cubic caesium lead bromide in Pm3̄m
functional: HSE06@PBE
calculated smallest direct gap: 1.949 eV

LaSeF in P63/mmc, +1% biaxial strain in the (0001) plane
functional: LDA
calculated smallest direct gap: 1.523 eV
experiment: unstrained LaSeF (P63/mmc): band gap = 2.81 eV (powder, diffuse reflectance)

tetragonal sulfuric anhydride in P4̄2₁c, pressurized to 2 GPa
functional: LC-ωPBE
calculated smallest direct gap: 13.55 eV

rhombohedral ZrSeHBr in R3m
functional: HSE06+D3(BJ)
calculated smallest direct gap: 2.745 eV

cubic strontium fluorotitanate in Fm3̄m
functional: ωB97X
calculated smallest direct gap: 12.53 eV

C18H10Cl2 in P-1
functional: DD-PBE0
calculated smallest direct gap: 2.541 eV

monoclinic HfZrSi₄C₆ in Cm, under biaxial strain of +2% in the (001) plane, other dimensions fixed
functional: r2SCAN
calculated smallest direct gap: 0.767 eV

rhombohedral Na₃LaCl₆ in R3
functional: SCAN
calculated smallest direct gap: 5.416 eV